Simulation summary

* Ti2AgCu3Al2 (Pm), -4.5% biaxial strain in the (010) plane: LDA theoretical energy band gap 0.00 eV
* layered perovskite KLaTiO4, +0.8% biaxial strain parallel to (001): HSE06 theoretical energy band gap 4.06 eV [observed: unstrained KLaTiO4 (P4/nmm): band gap = 4.09 eV (powder)]
* In1 N1 O4 (P3_221, no. 154), -3% [11-20] uniaxial strain, lateral dimensions fixed: HSE06@PBE theoretical energy band gap 3.45 eV
* Al1 B3 N4 (P-43m, no. 215), +4.5% [111] uniaxial strain, lateral dimensions fixed: PBEsol theoretical energy band gap 3.31 eV
* Cd2PI, sheet, on the lattice of Cd2AsI: HSE06 theoretical energy band gap 1.32 eV
* PbCaHf2O6 (P4/mmm), at 3 GPa: PBE0 theoretical energy band gap 5.14 eV
* Cd2 S1 Se1 (P-4m2, no. 115), +1.5% biaxial strain parallel to (001): PBEsol theoretical energy band gap 0.64 eV
* Ca1 P6 (Pm-3m, no. 221): r2SCAN theoretical energy band gap 0.00 eV
* Au1 Cu2 I3 (P3m1, no. 156), +2.4% [11-20] uniaxial strain: PBE theoretical energy band gap 0.56 eV
* CdMg3S3Te (P3m1), +1% biaxial strain in the (0001) plane: LDA theoretical energy band gap 0.78 eV
* Mg1 S3 Se1 Zn3 (R3m, no. 160), +1.5% [1-100] uniaxial strain: PBE+D3(BJ) theoretical energy band gap 1.60 eV
* 3C-silicon carbide, +1% biaxial strain parallel to (111): HSE06 theoretical energy band gap 2.31 eV [observed: unstrained SiC (3C, F-43m): band gap = 2.2 eV (bulk)]
* Al1 Ga1 Te2, two-dimensional (2D) nanosheet, in-plane strain: -0.8%, biaxial: r2SCAN theoretical energy band gap 2.13 eV
* Al1 As2 Ga2 Sb1 (Imm2, no. 44): PBE0@PBE theoretical energy band gap 1.37 eV
* Ge1 In2 O7 Si1 (Cm, no. 8), under +4.5% shear between [100] and [010]: HSE06@PBE theoretical energy band gap 4.23 eV
* sulvanite Cu3NbTe4: LDA theoretical energy band gap 0.85 eV
* Ga1 In1 Se2 (I222, no. 23), +1% biaxial strain parallel to (001): HSE06@PBE theoretical energy band gap 0.59 eV
* C1 O8 Si3 (C2/m, no. 12): GW (G0W0@PBEsol) theoretical energy band gap 5.13 eV
* K3SbS4 (potassium thioantimonate) (I-43m, no. 217): SCAN theoretical energy band gap 2.55 eV
* Bi2O3 (Fdd2): r²SCAN+D3(BJ)-ATM theoretical energy band gap 2.30 eV [observed: Bi2O3 (P21/c): band gap = 2.8 eV (approximate)]
* WTeMo2O12 (P4): PBEsol theoretical energy band gap 0.65 eV
* Cd2 Mg1 S5 Sn2 (Imm2, no. 44): LDA theoretical energy band gap 0.00 eV
* Cu1 F4 In1 (Cmmm, no. 65), under +5.4% shear between [010] and [100]: r2SCAN theoretical energy band gap 0.00 eV
* Y2Si2O5Se2 (I4/mmm), at 4 GPa: LDA theoretical energy band gap 0.56 eV